Relaxed structures from a DFT study of B on S's site in HfS2 (P-3m1)

They can include metastable forms and reference structures, such as a clean host or a free molecule. Learned potentials proposed many of the starting structures, and made any amorphous part.

A periodic cell (BHf18S35, charge -2, net moment 1 μB), relaxed in DD-RSH-CAM:
54
Lattice="10.8913 0 0 5.4457 9.4321 0 0 0 11.7602" pbc="T T T"
Hf 3.603 0.02 0.017
Hf 10.892 6.264 0.018
Hf 7.288 0.021 0.063
Hf 10.91 0.115 0.068
Hf 9.189 3.109 0.072
Hf 12.544 3.058 0.085
B 10.865 2.088 1.183
S 3.631 2.096 1.443
S 5.445 5.243 1.423
S 9.07 5.277 1.449
S 12.707 5.251 1.438
S 7.281 8.366 1.449
S 10.888 8.387 1.444
S 14.524 8.354 1.446
S 7.237 2.113 1.452
S 1.814 1.07 4.421
S 5.454 1.075 4.42
S 9.103 1.072 4.414
S 3.643 4.211 4.44
S 7.268 4.21 4.436
S 10.904 4.204 4.425
S 12.725 7.349 4.428
S 5.455 7.352 4.441
S 9.081 7.353 4.433
Hf 3.637 0.023 5.849
Hf 7.276 0.023 5.834
Hf 10.9 0.021 5.864
Hf 1.823 3.156 5.864
Hf 5.455 3.159 5.872
Hf 9.089 3.159 5.857
Hf 3.642 6.303 5.879
Hf 7.269 6.302 5.875
Hf 10.903 6.303 5.859
S 3.64 2.11 7.297
S 7.275 2.107 7.29
S 10.9 2.115 7.3
S 5.457 5.254 7.309
S 9.092 5.254 7.296
S 12.713 5.254 7.299
S 7.276 8.406 7.293
S 10.906 8.407 7.279
S 14.524 8.408 7.293
S 1.862 1.023 10.3
S 5.462 1.036 10.336
S 9.056 1.041 10.348
S 3.593 4.169 10.339
S 7.273 4.187 10.333
S 10.89 4.25 10.298
S 9.084 7.345 10.328
S 5.45 7.351 10.326
S 12.702 7.362 10.336
Hf 5.438 3.154 11.726
Hf 3.636 6.281 11.719
Hf 7.252 6.284 11.718

A periodic cell (BHf18S35, charge -3), relaxed in DD-RSH-CAM:
54
Lattice="10.8913 0 0 5.4457 9.4321 0 0 0 11.7602" pbc="T T T"
Hf 3.592 0.016 0.044
Hf 7.303 0.021 0.048
Hf 10.893 6.241 0.046
Hf 10.892 0.16 0.114
Hf 9.219 3.058 0.127
Hf 12.569 3.058 0.128
B 10.891 2.093 1.196
S 5.455 5.238 1.419
S 7.28 8.34 1.45
S 10.895 8.379 1.444
S 3.669 2.085 1.461
S 7.224 2.093 1.462
S 9.059 5.274 1.455
S 12.724 5.268 1.457
S 14.513 8.345 1.456
S 1.794 1.071 4.41
S 5.45 1.078 4.42
S 9.113 1.073 4.41
S 3.639 4.214 4.445
S 7.265 4.212 4.443
S 10.895 4.209 4.423
S 5.45 7.348 4.446
S 9.067 7.343 4.43
S 12.729 7.343 4.427
Hf 3.626 0.016 5.833
Hf 7.28 0.019 5.825
Hf 10.899 0.016 5.876
Hf 12.703 3.15 5.859
Hf 5.452 3.155 5.877
Hf 9.09 3.152 5.86
Hf 3.637 6.3 5.894
Hf 7.262 6.299 5.888
Hf 10.899 6.303 5.859
S 3.632 2.099 7.29
S 7.268 2.095 7.286
S 10.899 2.109 7.31
S 5.453 5.247 7.322
S 9.095 5.249 7.304
S 12.703 5.244 7.304
S 7.278 8.398 7.304
S 10.9 8.404 7.276
S 14.514 8.4 7.302
S 1.858 1.029 10.325
S 5.45 1.021 10.34
S 9.042 1.024 10.322
S 3.616 4.176 10.34
S 7.288 4.162 10.338
S 10.9 4.214 10.33
S 9.095 7.338 10.337
S 12.691 7.345 10.342
S 5.446 7.36 10.332
Hf 5.448 3.152 11.714
Hf 3.648 6.281 11.71
Hf 7.254 6.275 11.697

A periodic cell (BHf18S35, charge -1), relaxed in DD-RSH-CAM:
54
Lattice="10.8913 0 0 5.4457 9.4321 0 0 0 11.7602" pbc="T T T"
Hf 7.193 0.023 0.011
Hf 5.512 3.123 0.018
Hf 7.288 6.196 0
Hf 16.122 9.185 0
Hf 3.518 0.062 0.266
B 11.338 1.839 0.322
S 7.38 2.086 1.434
S 9.135 5.143 1.417
S 5.454 5.227 1.446
S 3.651 2.221 1.508
S 12.683 5.357 1.499
S 7.154 8.264 1.483
S 14.405 8.326 1.515
S 10.85 8.405 1.511
S 1.804 1.057 4.446
S 5.442 1.061 4.452
S 9.082 1.059 4.453
S 3.629 4.198 4.46
S 7.259 4.197 4.465
S 10.887 4.192 4.457
S 5.446 7.346 4.462
S 9.068 7.342 4.457
S 12.703 7.341 4.456
Hf 3.626 0.009 5.877
Hf 7.259 0.007 5.878
Hf 10.891 0.007 5.894
Hf 5.442 3.148 5.896
Hf 9.073 3.147 5.899
Hf 12.705 3.144 5.887
Hf 7.256 6.291 5.897
Hf 10.889 6.292 5.89
Hf 14.521 6.291 5.89
S 3.623 2.098 7.327
S 7.257 2.096 7.324
S 10.892 2.103 7.33
S 5.443 5.245 7.323
S 9.076 5.248 7.326
S 12.704 5.244 7.319
S 7.263 8.397 7.327
S 10.886 8.395 7.313
S 14.516 8.392 7.317
S 5.468 7.205 10.239
S 8.936 0.928 10.281
S 3.785 4.228 10.254
S 10.944 4.379 10.25
S 12.702 7.34 10.341
S 5.303 1.021 10.403
S 7.376 4.094 10.352
S 9.013 7.466 10.411
S 1.596 1.187 10.636
Hf 9.351 2.995 11.738
Hf 12.804 3.461 11.725
Hf 3.652 6.281 11.742
Hf 10.827 6.346 11.745
